Calculated properties

formula; space group; system; functional; volume [Å³/atom]; observed
cubic PbTiO3; -; Pmmm prior to relaxation; PW91; 12; PbTiO3 (P4mm): volume 12.68 Å³/atom (298 K, diffraction)
orthorhombic W3MoGeSi7; Pmm2, #25; -; r²SCAN; 14; -
trigonal Al3BN4; P3m1, #156; -; LDA; 9; -
CdI2-type MgI2; -; -; CHGNet 0.3.0+D3(BJ) (machine-learned potential); 33; volume 34.18 Å³/atom (150 K, diffraction)
trigonal Ga3PAs2; P3m1, #156; -; PBE; 23; -
tetragonal CrNi3; I4/mmm, #139; under 6 GPa pressure; PET-OMat-S (machine-learned potential); 11; -
AuCu3-type ThSn3; -; (001) biaxial strain, ε = -1%; rSCAN; 27; unstrained ThSn3 (Pm-3m): volume 26.31 Å³/atom (diffraction)
tetragonal TaSbO5; I4mm, #107; -; PET-OMAD-S (machine-learned potential); 18; -
orthorhombic SnGe9; Imm2, #44; (100) biaxial strain, ε = -2%; r²SCAN; 23; -
monoclinic ScGaAl2N4; Cm, #8; -3% uniaxial strain parallel to [010]; PBEsol; 11; -
monoclinic CdZnO2; Cm, #8; (001) biaxial strain, ε = +1%; PET-MAD-S 1.6 (machine-learned potential); 14; -
ZrTi2Ni2Si3; Pm; -; vdW-DF; 15; -
orthorhombic SiGe7; Pmm2, #25; -; PBE; 24; -
orthorhombic TiWSi4; F222, #22; -; LDA; 13; -
fcc Ti; -; -; SCAN; 17; Ti (P63/mmc): volume 17.66 Å³/atom (diffraction)
L12 Fe3Ni; -; +0.5% uniaxial strain parallel to [001]; EAM (force field); 11; -
tetragonal Cs2MnHgF6; I4/mmm, #139; -; PBE+U; 19; -
tetragonal Ca2TaSnO6; P4/mmm, #123; -; PBEsol; 13; -
orthorhombic TiSnAs2Se2; Imm2, #44; -; MACE-MPA-0 (machine-learned potential); 23; -
half-Heusler DyNiSb; -; -; PBEsol; 21; volume 20.92 Å³/atom (diffraction)
trigonal CdMgTe2; P3m1, #156; -; PBE; 35; -
hexagonal TaC; P6_3mc, #186; -; PET-MAD-S 1.6 (machine-learned potential); 14; TaC (Fm-3m): volume 11.04 Å³/atom (diffraction)
cubic Cu4SnN4; P-43m, #215; -; PBE; 12; -
monoclinic Sn2Si3Ge5; Cm, #8; (100) biaxial strain, ε = -1.2%; PBEsol; 24; -
orthorhombic Nb3Mo3NiAl; Pmm2, #25; -; PET-OMat-S (machine-learned potential); 16; -
PbSb2O6-type SrSb2O6; P-31m, #162; -; PET-OMat-S (machine-learned potential); 15; volume 14.35 Å³/atom (294 K, diffraction)
CuAu-ordered InGaSb2; -; -; LDA; 31; -
TaNb4N5; P-6m2; +1% uniaxial strain along [11-20]; r²SCAN; 11; -
RuAg; P4/mmm; -; PBE; 16; -
Fe2Co3Ni3; P-4m2; -2% biaxial strain in the (001) plane; PBE; 11; -
rhombohedral Hf3TiN4; R-3m, #166; (10-10) biaxial strain, ε = +2.4%; PBEsol; 11; -
trigonal Al6N2As3Sb; P3m1, #156; -; LDA; 19; -